Simulation summary

Within optB86b-vdW, cubic K3Bi (Fm-3m) is found to have a calculated largest gap near EF of 0.263 eV and a calculated HOMO-LUMO energy gap ΔEHL of 0.263 eV. Within DD-PBE0, BaPbOsO6 (P312) is found to have a calculated largest gap near EF of 0.839 eV and a calculated HOMO-LUMO energy gap ΔEHL of 0.839 eV. Within PBEsol+D3(BJ), the neutral Si vacancy in Ga₂CaSiN₄ (I-42m, #121) (32-atom cell) (remark: doubtful) is found to have a calculated largest gap near EF of 0.641 eV. Within DFT (LDA), GeSi₄ (I4₁/amd, #141) is found to have a calculated largest gap near EF of 0.374 eV and a calculated HOMO-LUMO energy gap ΔEHL of 0.374 eV. When Si0.8Ge0.2 (alloy, amorphous) is measured, the optical gap is 1.62 eV (film, hydrogenated (a-Si1-xGex:H), glow discharge). A substitutional In impurity at the Sn site in SnCu₂BaSe₄ (Ama2, #40) (1 in 4) was studied in hybrid DFT (HSE06) (remark: doubtful: the k-mesh, or the interpolation on it, may be too coarse), where its calculated largest gap near EF equals 1.575 eV. In the lab, undoped SnCu2BaSe4 (Ama2) shows a band gap of 1.72 eV (powder). A substitutional Cl impurity at the F site (4-fold site) in Pb₂CsF₅ (I4/mmm, #139) (1 in 20) was studied in DFT (PBEsol), where its calculated largest gap near EF equals 3.339 eV and its calculated HOMO-LUMO energy gap ΔEHL equals 3.339 eV. Within hybrid DFT (HSE06), a substitutional Hg impurity at the Au site in CoAuS₂ (P2/c, #13) (1 in 8) is found to have a calculated largest gap near EF of 0.788 eV and a calculated HOMO-LUMO energy gap ΔEHL of 0.000 eV. A substitutional Li impurity at the Si site (site 1 of 2) in 4H-SiC (1 in 16) was studied in DFT (r2SCAN) (remark: doubtful: the moment doesn't fit the electron count, so bands are partly filled on this k-mesh), where its calculated largest gap near EF equals 0.877 eV and its calculated HOMO-LUMO energy gap ΔEHL equals 0.000 eV. In the lab, undoped SiC (4H, P63mc) shows a band gap of 3.26 eV (below 5 K). A neutral C interstitial in AuAg5Te8 (I-4) (28-atom cell) was studied in hybrid DFT (HSE06), where its calculated largest gap near EF equals 0.605 eV and its calculated HOMO-LUMO energy gap ΔEHL equals 0.605 eV. Si substituting for Ge in Cu2GeO3 (Cc) (16.7% Si) was studied in HISS, where its calculated largest gap near EF equals 2.772 eV and its calculated HOMO-LUMO energy gap ΔEHL equals 2.772 eV. Sn2Pt2S7Se (Pm) was studied in r2SCAN+D3(BJ), where its calculated largest gap near EF equals 1.099 eV and its calculated HOMO-LUMO energy gap ΔEHL equals 1.099 eV. Within MVS, HgCu₂Br₃I (P1, #1) is found to have a calculated largest gap near EF of 1.050 eV and a calculated HOMO-LUMO energy gap ΔEHL of 1.050 eV.